BaS2Sn (P2_1/c)
functional: HSE06
calculated electronic band gap: 2.33 eV
experiment: band gap = 2.4 eV (monoclinic)

HfN2Sr (P6_3/mmc)
functional: HSE06
calculated electronic band gap: 1.45 eV

Cs3La4O21PbTa5 (P1)
functional: HSE06
calculated electronic band gap: 4.58 eV

MgNi2O4 (P2/m)
functional: r²SCAN+U
calculated electronic band gap: 1.12 eV

TiW2N3 (P-62c)
functional: r2SCAN
calculated electronic band gap: 0.00 eV

F48Mg8PoSi7 (R-3)
functional: HSE06
calculated electronic band gap: 7.62 eV

AlGa3Mo (R-3m)
functional: HSE06
calculated electronic band gap: 0.18 eV

Te48Zr25 (P3)
functional: r2SCAN
calculated electronic band gap: 0.00 eV

AlZn2 (Pmma)
functional: r2SCAN
calculated electronic band gap: 0.00 eV

Cr2F13K3V2 (I4/mmm)
functional: r2SCAN
calculated electronic band gap: 0.00 eV

GeLi2S4Sr (I-42m)
functional: G0W0 with spin-orbit coupling
calculated electronic band gap: 4.09 eV
experiment: optical gap = 3.75 eV (at an unstated temperature, from the absorption edge)

Sb2Te3 (Pnma)
functional: r²SCAN+D4
calculated electronic band gap: 0.63 eV
experiment: Sb2Te3 (R-3m): band gap = 0.3 eV (300 K)